DFT results

Compound & Symmetry & experiment & Method & Remark & Result \\
\hline
2H-SnS2 & P-3m1 & band gap 2.22 eV (CdI2 type, single crystal, 300 K, indirect, allowed transitions, optical absorption) & hybrid DFT (HSE06) & - & computed band gap 2.32 eV \\
Fe13Rh3 & P4/mmm & - & DFT (r2SCAN) & - & volume 12.4 Å³ per atom \\
Mg2Si & Fm-3m & formation enthalpy -67 kJ/mol & DFT (r2SCAN) & - & formation energy -0.20 eV per atom \\
hexagonal Y3FeAl3Si2 & P-62m & - & DFT-PBEsol & - & largest atomic moment 0.88 μB; magnetisation 0.00 T; size of the spin polarisation at Fermi level 0.00 %; lead of parallel spins over the best other order -11 meV per magnetic atom \\
orthorhombic Dy3CrS6 & Pnnm & - & DFT (r2SCAN) & 4f moments left out; the magnetic order is undecided & largest atomic moment 2.78 μB; magnetisation 0.18 T; lead of parallel spins over the best other order 0.0 meV per magnetic atom \\
triclinic Ca3LaCr2Ti2O12 & P1 & - & r2SCAN+U & - & bulk modulus 190 GPa \\
monoclinic Zn2Si2As3P & C2 & - & G0W0 with spin-orbit coupling & - & computed band gap 1.90 eV \\
orthorhombic LiMn2N3 & Cmc21 & - & PBEsol+DMFT at 600 K, paramagnetic & - & largest instantaneous local moment along one axis by DMFT 2.61 μB; paramagnet's largest lasting local moment along one axis by DMFT 1.90 μB; paramagnet's gap by DMFT 0.0 eV \\